First-principles data

PBEsol run on Ca3PF3 in No. 221 finished: theoretical minimum direct band gap = 2.180 eV
SevenNet-0 (machine-learned potential) run on NaNbO3 in No. 6 (remark: doubtful) finished: formation energy per atom = -2.44 eV atom⁻¹ [measured: NaNbO3 (Pbcm): formation enthalpy -1315.9 kJ/mol, or -2.7277 eV/atom (298 K)]
GFN1-xTB (tight binding) run on Pb4SSeTe2 in No. 5 finished: volume per atom = 27.8 Å³ per atom
PBE run on Bi2SeTe2, 2D sheet (remark: doubtful) finished: electron affinity = 4.42 eV
PBE run on MgZn2O3 in No. 156, under biaxial strain of +1.5% in the (0001) plane finished: volume per atom = 12.5 Å³ per atom
PBEsol run on TaW2O8 in Amm2 finished: a-axis length = 3.804 Å, unit-cell parameter b = 6.547 Å, unit cell dimension c = 10.26 Å, crystal density = 8.792 g/cm^3, average nearest-neighbor distance = 1.912 Å, longest O–neighbour distance in the first coordination sphere = 2.091 Å
PBE run on InGaP2 in No. 8, under biaxial strain of +0.5% in the (001) plane finished: theoretical electronic band gap = 1.15 eV [measured: unstrained InGaP2 (alloy, F-43m): band gap 1.9 eV (295 K)]
LAK run on Al2PSb in No. 160 finished: lowest optical-branch frequency at the BZ center (negative for an imaginary mode) = 89.35 1/cm
SevenNet-0 (machine-learned potential) run on LiMg2Co3O8 in R3m finished: lowest optical-branch frequency at the BZ center (negative for an imaginary mode) = 131.5 1/cm
MACE-MPA-0 (machine-learned potential) run on LaLuAl2O6 in No. 155 finished: lowest optical-branch frequency at the BZ center (negative for an imaginary mode) = -109.5 1/cm
MACE-MPA-0 (machine-learned potential) run on Re3Ru5 in No. 25 finished: bulk modulus B0 = 358 GPa
MACE-MPA-0 (machine-learned potential) run on NaKNb2O6 in R3 finished: formation energy per atom = -2.58 eV atom⁻¹
PBEsol run on RuCoNiGe6 in P3m1, +1.8% shear strain between [1-100] and [0001] finished: average nearest-neighbor distance = 2.432 Å, smallest first-neighbour distance of ruthenium = 2.478 Å, longest Ru–neighbour distance in the first coordination sphere = 2.590 Å
PBEsol run on Rb3TaNb2O9 in Cm, on the lattice of K3TaNb2O9 finished: theoretical electronic band gap = 1.94 eV
SCAN run on GeSi3 in No. 156 finished: theoretical minimum direct band gap = 1.060 eV
PBE+U run on Ag3Fe2VO6 in No. 12 finished: largest single-site spin moment (m_max) = 4.280 μ_B
LDA run on Ti2Ta2NbVC6 in Amm2, -3% uniaxial strain along [001] finished: N(E) within ~0.4 eV of EF = 0.393 states/eV per atom
PBEsol run on HfTi3Si4 in No. 6, uniaxial strain ε = -2.4% along [001] finished: a-axis length = 5.055 Å, unit-cell parameter b = 3.688 Å, unit cell dimension c = 6.409 Å, crystal density = 6.037 g/cm^3, average nearest-neighbor distance = 2.492 Å, smallest first-neighbour distance of silicon = 2.402 Å
PBEsol run on InGaSTe in Fmmm (remark: doubtful: the k-mesh, or the interpolation on it, may be too coarse) finished: volume per atom = 25.3 Å³ per atom
r2SCAN run on HfZrNbN3 in No. 107, under biaxial strain of +1% in the (001) plane finished: volume per atom = 11.7 Å³ per atom
PET-OMat-S (machine-learned potential) run on CoB in No. 63, uniaxial strain ε = -1.2% along [100] finished: volume per atom = 7.8 Å³ per atom [measured: unstrained CoB (Pnma): volume 7.86 Å³/atom (diffraction)]
GFN1-xTB (tight binding) run on SiC in P63/mmc, at 8 GPa (remark: doubtful: it relaxed to a cell whose proportions differ from the given one's by over 8%) finished: theoretical electronic band gap = 0.03 eV [measured: SiC (phase not stated) at ambient pressure: band gap 2.3 eV (298 K, one of two polymorphs)]
EAM (force field) run on CoAg in No. 123 finished: volume per atom = 14.3 Å³ per atom
HSE06@PBE run on K2Te in No. 194 finished: theoretical electronic band gap = 2.56 eV
r2SCAN run on Ga3PAs2 in No. 9, under biaxial strain of +0.75% in the (010) plane finished: electron effective mass m* = 0.07 m_e
PBE+D3(BJ) run on AgBO2 in No. 122 finished: theoretical minimum direct band gap = 1.604 eV
GFN1-xTB (tight binding) run on anatase TiO2 in No. 141, uniaxial strain ε = -2.4% along [001] finished: strain energy = 1.359 meV atom⁻¹, axial stress under uniaxial loading (tensile positive) = -1.805 GPa
PBE run on TaNb2VO10 in No. 6 finished: volume per atom = 13.6 Å³ per atom
GLLB-SC run on GeSi3O8 in No. 10 finished: reciprocal of the direction-averaged inverse hole effective mass = 1.557 m_e
PBE+D3(BJ) run on MoW3S8 in No. 44 finished: formation energy per atom = -0.96 eV atom⁻¹
PET-OMat-S (machine-learned potential) run on KMnSb in P4/nmm finished: volume per atom = 30.9 Å³ per atom [measured: volume 29.00 Å³/atom (diffraction)]
PBE+D3(BJ) run on ZnZrO2Br2 in No. 99 finished: crystal density = 5.400 g/cm^3, average nearest-neighbor distance = 2.391 Å, a-axis length = 3.625 Å, unit cell dimension c = 8.154 Å, average nearest-neighbor distance at the 4-coordinate Zn site = 2.191 Å